Simulation summary

| Crystal | Space group | Case | Functional | Remark | V/N [Å³/atom] | lab value |
|---|---|---|---|---|---|---|
| B2 HK | - | (001) biaxial strain, ε = +1.2% | PET-OMat-S+D3(BJ) (machine-learned potential) | - | 19 | unstrained HK (Fm-3m): volume = 23.15 Å³/atom (diffraction) |
| In2Ga2PAs3 | Pmm2 | - | r2SCAN meta-GGA | - | 25 | - |
| O2S | P1 | - | r²SCAN+D3(BJ)-ATM | - | 18 | O2S (Aea2): volume = 18.45 Å³/atom (143 K, diffraction) |
| Ba4PbO5 (barium lead oxide) | I4 | - | PET-OMat-S (machine-learned potential) | - | 22 | - |
| Ru7Rh2 intermetallic | P-31m | - | HSE06 hybrid DFT | - | 13 | - |
| Au4ZnGe2 (gold zinc germanide) | P4/mmm | - | DFT (PBEsol) | - | 18 | - |
| B2NP | P-4m2 | -1% uniaxial strain along [001] | PET-OMat-S (machine-learned potential) | - | 9 | - |
| ClI5SnZr | P1 | - | CAM-B3LYP | doubtful: this method may have relaxed the cell to another structure than the given one | 45 | - |
| RhNiAl2 intermetallic | Pmma | - | SevenNet-l3i5 (machine-learned potential) | - | 13 | - |
| ordered BeSnP1.5Sb0.5 | C2 | - | PET-MAD-S 1.6 (machine-learned potential) | - | 22 | - |
| RbNaPtC2 | P3m1 | - | rSCAN | - | 23 | - |
| Ti2Ir intermetallic | I4/mmm | - | r²SCAN+rVV10 | - | 15 | - |